DFT results

When Ti2Al2WRu3 (P4mm) is calculated with PBEsol, the volume is 14.1 Å³/atom.

When GeSe2 (R-3m) is calculated with rev-vdW-DF2, the volume is 23.4 Å³/atom.

Experimentally, C8O4Se2 (Pnnm) has a volume of 15.39 Å³/atom (diffraction). When C8O4Se2 (No. 58) is calculated with rVV10, the volume is 14.7 Å³/atom.

We ran r2SCAN on silver indium fluoride (Ag5InF8) (No. 12) and found that its volume is 15.6 Å³/atom.